Within HSE, sulvanite-type Cu3NbS4 is found to have an atomic volume of 21.6 A^3/atom. Experiment gives it a volume of 20.80 Å³/atom (294 K, diffraction). Al4Ge2O8(OH)F3 in Pc was studied in r²SCAN, where its atomic volume equals 9.7 A^3/atom. BaPtTeO6 in P312 was studied in r2SCANh, where its atomic volume equals 15.4 A^3/atom. Within r²SCAN, YAg2 in I4/mmm is found to have an atomic volume of 21.2 A^3/atom. Within r2SCANh, Ca7MgZn8O16 in Cm is found to have an atomic volume of 11.6 A^3/atom. Within HSE, Au5GeO4 in P21/c is found to have an atomic volume of 15.8 A^3/atom. Zn8CrTa15N32 in P1 was studied in r²SCAN, where its atomic volume equals 11.9 A^3/atom. HgCd2Se3 in Cc was studied in r²SCAN, where its atomic volume equals 29.1 A^3/atom. Cs2CdSe2 in Ibam was studied in rev-vdW-DF2, where its atomic volume equals 38.2 A^3/atom. SrBi2O6 in P-31m was studied in r²SCAN, where its atomic volume equals 16.1 A^3/atom. When it is measured, the volume is 15.77 Å³/atom (diffraction). Within r²SCAN, TlCaCl3 in Cmcm is found to have an atomic volume of 28.4 A^3/atom. Within r²SCAN, Mn3Ge5 in P-4n2 is found to have an atomic volume of 15.1 A^3/atom. Within r2SCANh, Mg16S15I in I-43m is found to have an atomic volume of 23.3 A^3/atom. Sm2SeS2 in Immm was studied in r2SCAN+rVV10, where its atomic volume equals 29.3 A^3/atom. Within r²SCAN, Ca3Rh2P2 in Pbcm is found to have an atomic volume of 19.8 A^3/atom. Within r²SCAN, Zr15TiO32 in P1 is found to have an atomic volume of 11.7 A^3/atom. Sc2Zn3Ga3 in Pmmm was studied in r²SCAN, where its atomic volume equals 16.5 A^3/atom. Within rev-vdW-DF2, WS7F48 in Im-3m is found to have an atomic volume of 15.2 A^3/atom. SrSn in Cmcm was studied in r²SCAN, where its atomic volume equals 34.9 A^3/atom. Measurements on it find a volume of 33.92 Å³/atom (diffraction). γ-TiAl (no spin) was studied in r²SCAN, where its atomic volume equals 16.1 A^3/atom. In3Te4 in R-3m was studied in rev-vdW-DF2, where its atomic volume equals 31.1 A^3/atom. CaRu2Al2B in P4/mmm was studied in GGA-PBEsol, where its atomic volume equals 15.9 A^3/atom. Nd2NiSb4 in P-4m2 was studied in r2SCAN+rVV10, where its atomic volume equals 26.1 A^3/atom. Zr2Ta3Si4 in P21/c was studied in r²SCAN, where its atomic volume equals 16.5 A^3/atom. SrPdIn2 in Cmcm was studied in r²SCAN, where its atomic volume equals 24.7 A^3/atom. Ta18Al6C13 in P-62m (no spin) was studied in r²SCAN, where its atomic volume equals 13.0 A^3/atom. Within r²SCAN, Pb3(AsO4)2 in P21/c is found to have an atomic volume of 15.4 A^3/atom. When it is measured, the volume is 15.04 Å³/atom (diffraction). Within r²SCAN, Sc6Sn2O in P-3m1 is found to have an atomic volume of 19.9 A^3/atom. Within GGA-PBEsol, NdZrSb in I4/mmm is found to have an atomic volume of 25.9 A^3/atom. Mg15PdSi8O32 in R-3m was studied in r2SCAN0, where its atomic volume equals 9.3 A^3/atom. Within r²SCAN, ZrMnGe2 in Pbam is found to have an atomic volume of 16.5 A^3/atom. Within r2SCAN+rVV10, AlGeSb in P-3m1 is found to have an atomic volume of 27.5 A^3/atom.